DFT results

compound & symmetry & case & functional & remark & highest optical phonon frequency at Γ [cm⁻¹] & experimental value \\
\hline
orthorhombic tridymite (SiO2) & C2221 & +2.4% uniaxial strain along [100] & GGA-PBE & without LO-TO splitting & 1225 & unstrained SiO2 (P42/mnm): highest zone-centre phonon = 966.2 cm⁻¹ (Raman) \\
KCdSb & P4/nmm & +1.5% uniaxial strain along [110], other dimensions held & r²SCAN & without LO-TO splitting & 142 & - \\
purple plague (AuAl$_{2}$) & - & +1.6% [001] uniaxial strain & GGA-PBE & without LO-TO splitting & 255 & - \\
indium nitride & - & +2.4% biaxial (0001) strain at constant perpendicular cell length & GFN1-xTB (tight binding) & without LO-TO splitting & 409 & InN (F-43m): highest zone-centre phonon = 457 cm⁻¹ (film, Raman scattering) \\
rocksalt zinc oxide & No. 225 & (110) in-plane biaxial strain of -2% & GGA-PBE & without LO-TO splitting & 278 & unstrained ZnO (P63mc): highest zone-centre phonon = 551.7 cm⁻¹ (single crystal, 10 K, inelastic neutron scattering) \\
CaSrPCl & No. 47 & same cell size and shape as SrCaPBr & GGA-PBEsol & without LO-TO splitting & 215 & - \\
titanium nitride & - & -0.75% [110] uniaxial strain & GGA-PBEsol & without LO-TO splitting & 543 & - \\
MgAl & R-3m & -2% uniaxial strain along [1-100] & PET-OMat-S (machine-learned potential) & without LO-TO splitting & 287 & - \\